Simulation summary

formula & symmetry & system & observed & theory & remark & result \\
\hline
trigonal GeSi & P3m1, trigonal & - & - & LDA & - & elastic constant C33 181.1 GPa; elastic constant C44 52.32 GPa; Poisson's ratio (Hill average) 0.224; Vickers hardness (empirical estimate) 8.758 GPa; longitudinal speed of sound in a polycrystal 6.392 km/s; transverse speed of sound in a polycrystal 3.812 km/s \\
trigonal AlGa$_2$N$_3$ & P3m1, trigonal & - & - & r2SCAN & - & formation energy -0.96 eV/atom \\
hexagonal NbTe$_4$W & P-6m2, hexagonal & uniaxial strain ε = +2% along [1-100] & - & rev-vdW-DF2 & - & mean transverse strain -0.500 % \\
Ti2IrNiSi2 & P21/m & - & - & PET-OMat-S (machine-learned potential) & - & shear modulus (Hill average) 88.15 GPa; Young's modulus (Hill average) 228.3 GPa \\
cubic AgNa & Fd-3m, cubic & - & - & PBE & - & density 4.978 g/cm³; mean distance to the nearest neighbour 3.049 Å; lattice constant a 7.042 Å; mean distance from the Ag site to its 8 nearest neighbours 3.049 Å \\
monoclinic ZnV$_2$O$_6$ (zinc metavanadate) & C2, monoclinic & - & volume 11.07 Å³/atom (diffraction) & PET-OMat-S (machine-learned potential) & - & volume 14.6 Å³/atom \\
monoclinic Na$_2$PbO$_2$ (sodium plumbite) & C2/c, monoclinic & using the Ag$_2$PbO$_2$ cell parameters & - & vdW-DF2 & - & electron effective mass 0.65 m_e \\
rhombohedral SSb$_2$Te$_2$ & R3m, rhombohedral & under biaxial strain of +0.5% in the (0001) plane & - & PBE+D3(BJ) & - & energy relative to the unstrained cell 0.342 meV/atom; mean in-plane stress, positive in tension 0.397 GPa \\
tetragonal Ga$_2$LuO$_6$Y & I-42m, tetragonal & - & - & PBE & doubtful & hole mass (harmonic mean over directions) 1.862 m_e \\
BiSbTe3 & Pmc21 & -0.8% biaxial strain in the (001) plane & - & PET-OMAD-S+D3(BJ) (machine-learned potential) & - & volume 29.9 Å³/atom \\
corundum-type indium oxide & - & - & band gap 3.0 eV (corundum type, approximate) & PBE & - & calculated band gap 1.42 eV \\
tetragonal AlInN$_4$Y$_2$ & P-4m2, tetragonal & - & - & PET-OMat-S (machine-learned potential) & - & elastic constant C44 53.76 GPa; Poisson's ratio (Hill average) 0.332; longitudinal speed of sound in a polycrystal 5.928 km/s; transverse speed of sound in a polycrystal 2.975 km/s; elastic Debye temperature 400.8 K \\
HgZnSeTe & R3m & +2% uniaxial strain along [11-20], other dimensions held & - & Stillinger-Weber (force field) & without LO-TO splitting & highest zone-center phonon 286 cm-1 \\
TaW2Mo2 & Cm & - & - & PBEsol & - & formation energy -0.09 eV/atom \\
cubic B$_6$Fe$_3$Ni$_{20}$ & Fm-3m, cubic & - & - & PBE & - & formation energy -0.23 eV/atom \\
trigonal Ge$_3$Si & P3m1, trigonal & - & - & LDA & - & lowest optical phonon at the zone centre (negative if imaginary) 61.02 cm⁻¹ \\
tetragonal lead titanate & P4mm, tetragonal & - & - & PET-OMAD-S (machine-learned potential) & - & lowest optical phonon at the zone centre (negative if imaginary) 90.08 cm⁻¹ \\
ZrTiSe4 & I-4m2 & -1.5% uniaxial strain along [100] & unstrained ZrTiSe4 (P2/m): volume 23.13 Å³/atom (diffraction) & PET-MAD-S 1.6 (machine-learned potential) & - & volume 24.1 Å³/atom \\
rhombohedral K$_2$NbO$_6$Ta & R3m, rhombohedral & under 4 GPa & - & r2SCAN & - & density 5.936 g/cm³; mean distance to the nearest neighbour 2.099 Å; mean distance from the K site to its 6 nearest neighbours 2.787 Å \\
rhombohedral O$_6$PbSnSrTi & R3m, rhombohedral & uniaxial strain ε = -0.75% along [0001] & - & PBE & doubtful & hole mass (harmonic mean over directions) 1.350 m_e \\
orthorhombic GeO$_4$Pb & Cmmm, orthorhombic & using the TiGeO$_4$ cell parameters & - & PW91 & - & calculated band gap 0.54 eV \\
rhombohedral GaInO$_6$Sc$_2$ & R3, rhombohedral & +2.4% strain along the [11-20] axis, no transverse cell relaxation & - & MACE-MPA-0 (machine-learned potential) & - & energy relative to the unstrained cell 5.780 meV/atom; uniaxial stress, positive in tension 6.450 GPa \\
TiS2 & - & sheet & - & PET-MAD-S 1.6 (machine-learned potential) & without LO-TO splitting & highest zone-center phonon 403 cm-1 \\
cubic indium phosphide & F-43m, cubic & uniaxial strain ε = +2.4% along [001] & unstrained InP (F-43m): volume 25.27 Å³/atom (diffraction) & PBE+D3(BJ) & - & volume 25.8 Å³/atom \\